Simulation summary

MoRuNi2 [Pmm2]; DFT (PBEsol); volume per atom: 12.3 Å3/atom
Br3HgLi [C2/m, #12]; PET-OMat-S+D3(BJ) (machine-learned potential); volume per atom: 28.8 Å3/atom
Ge4Hf4S3Se [I4mm, #107]; r2SCAN meta-GGA; volume per atom: 17.7 Å3/atom
Ge3N8PbSi2 [R3m, #160]; r2SCAN meta-GGA; volume per atom: 10.2 Å3/atom
AuInNiSn [P3m1, #156]; r2SCAN meta-GGA; volume per atom: 19.5 Å3/atom
β-Ga2O3 [C2/m], +1.2% biaxial strain in the (100) plane; r2SCAN meta-GGA; volume per atom: 10.6 Å3/atom [measured: unstrained Ga2O3 (C2/m): volume = 10.44 Å³/atom (273 K, diffraction)]
Ag3CuIn [Cm, #8]; r2SCAN+D4; volume per atom: 16.8 Å3/atom
ordered Ta0.5Nb0.5Pd [P4/mmm, #123]; SevenNet-0 (machine-learned potential); volume per atom: 16.6 Å3/atom
Ir, +1.6% [110] uniaxial strain; r2SCAN meta-GGA; volume per atom: 14.3 Å3/atom [measured: unstrained Ir (Fm-3m): volume = 14.15 Å³/atom (diffraction)]
Be4Se5Zn [R3m, #160]; PBEsol+U; volume per atom: 18.0 Å3/atom
Al3IrMo3Rh [P3m1, #156]; r2SCAN meta-GGA; volume per atom: 15.6 Å3/atom
HfPd2Zn [P63/mmc]; LAK; volume per atom: 17.6 Å3/atom
D019 MoRh3 [P63/mmc]; PET-OMat-S (machine-learned potential); volume per atom: 14.3 Å3/atom [measured: volume = 14.02 Å³/atom (diffraction)]
GeLaNPd [P4/nmm, #129]; r2SCAN meta-GGA; volume per atom: 17.6 Å3/atom
SrS3 [P-421m]; DFT (PBEsol); volume per atom: 21.3 Å3/atom
LiSc2TaO6 [R3], +2.25% biaxial strain in the (0001) plane; r2SCAN meta-GGA; volume per atom: 11.9 Å3/atom
T′-CuLa2O4, (110) plane strained biaxially by +3%; HISS; volume per atom: 14.9 Å3/atom [measured: unstrained CuLa2O4 (Cmce): volume = 13.63 Å³/atom (diffraction)]
CSi9 [R3m, #160]; r2SCAN+rVV10+SOC; volume per atom: 18.1 Å3/atom
ordered Ba0.5Sr0.5O [P4/mmm, #123]; DFT (PBEsol); volume per atom: 18.9 Å3/atom
Sc3Te [Cmcm, #63]; DFT-LDA; volume per atom: 21.9 Å3/atom
CdGeIn2N4 [I-42m, #121]; HSE06 hybrid DFT; volume per atom: 14.3 Å3/atom
Ge2HfO8Sn [Cmmm, #65]; DFT-LDA; volume per atom: 10.6 Å3/atom
NiRuZnZr [F-43m, #216]; r2SCAN meta-GGA; volume per atom: 14.6 Å3/atom
AsLaORh [P4/nmm, #129]; r2SCAN meta-GGA; volume per atom: 18.2 Å3/atom
ZrCo2P2 [P-3m1]; AM05; volume per atom: 13.6 Å3/atom
F6HgInRb [P312, #149]; HSE06 hybrid DFT; volume per atom: 20.2 Å3/atom
Cl5CuFLiSr [P1, #1]; DFT (PBEsol); volume per atom: 20.8 Å3/atom
MoS8Ta2W [P1, #1]; rVV10; volume per atom: 19.2 Å3/atom
ordered Ge0.5Si0.5C [P-4m2, #115], (001) plane strained biaxially by +2.4%; TM; volume per atom: 11.3 Å3/atom
AuGaHg2S4 [I-42m, #121]; r2SCAN0+SOC; volume per atom: 23.0 Å3/atom
In2S2Te [I41md, #109]; r2SCAN meta-GGA; volume per atom: 32.2 Å3/atom
KTlGe2Br6 [R3]; HSE06 hybrid DFT; volume per atom: 39.4 Å3/atom